Simulation summary

compound & symmetry & case & theory & remark & volume [Å³/atom] & measured \\
\hline
LaPt2In2B & P4/mmm & - & r2SCAN & - & 20 & - \\
tetragonal MnGaGe & #129 & uniaxial [100] strain of -2.4% & BEEF-vdW & doubtful & 15 & - \\
orthorhombic ScRhPtAu & #47 & - & SCAN+rVV10 & - & 15 & - \\
monoclinic SrAl4O7 & #15 & uniaxial [010] strain of +2% & r2SCAN & - & 13 & unstrained SrAl4O7 (C2/c): volume 13.03 Å³/atom (diffraction) \\
monoclinic Mg2BeS3 & #9 & - & PET-OMat-S+D3(BJ) (machine-learned potential) & - & 19 & - \\
InGa2BP4 & Cm & - & PET-OMat-S (machine-learned potential) & - & 20 & - \\
cubic K & #229 & biaxially strained by -2% in the (001) plane & MACE-MPA-0 (machine-learned potential) & - & 74 & unstrained K (Im-3m): volume 72.23 Å³/atom (78 K, diffraction) \\
CsCl-type RhIn & - & - & BEEF-vdW & - & 17 & volume 16.32 Å³/atom (diffraction) \\
hexagonal Zr3IrGa5 & #189 & - & r2SCAN & - & 17 & - \\
tetragonal ScLa & #129 & - & mBEEF & - & 30 & - \\
cubic TiPd7 & #225 & biaxially strained by +1.5% in the (001) plane & GFN1-xTB (tight binding) & - & 16 & - \\
B2 CoGa & Pm-3m & +3% biaxial strain in the (111) plane & HSE06 & - & 12 & unstrained CoGa (Pm-3m): volume 11.98 Å³/atom (diffraction) \\